crystal; space group; system; functional; remark; result; experiment
YMn2Sn2; I4/mmm; at the lattice parameters of YMn2Ge2; BEEF-vdW; -; net magnetic moment μ 0.79 Bohr magnetons per atom; -
SrNiTeO6; P312; -; PBEsol; without LO-TO splitting; maximum zone-center phonon frequency (no LO-TO splitting) 680 1/cm; -
gamma-gallium selenide; -; -; SOGGA; -; calculated smallest valence-to-conduction band gap at the same k-point 0.865 eV; band gap 2.1 eV (Photoluminescence)
Cu2MgSiSe2Te2; C2; -; r2SCAN; -; "calculated density 4.971 g/cm^3; average distance from each atom to its closest neighbor 2.436 Å; cell length a 12.67 Å; cell parameter along the b axis 5.919 Å; lattice parameter c 5.902 Å; angle between the a and c axes of the conventional cell 116.6 degrees"; -
MgTi2Pd3; P4/mmm; on the lattice of MgSc2Pd3; HISS; doubtful: the cell isn't fully relaxed; calculated band-gap energy 0.00 eV; -
HfGe; Cmcm; -; TM; -; V/N 17.7 Å³ per atom; -
La2InSbTe6; Cm; -; vdW-DF3-opt1; doubtful: it includes the strain energy of another functional's geometry; E_f -0.77 eV per atom; -
ordered PbHg2Se1.5S1.5; P1; -; r2SCAN; -; "calculated density 7.265 g/cm^3; average distance from each atom to its closest neighbor 2.609 Å; cell length a 6.830 Å; cell parameter along the b axis 7.014 Å; lattice parameter c 8.105 Å; ⟨dNN⟩ (Pb site, 4-fold coordination) 2.884 Å"; -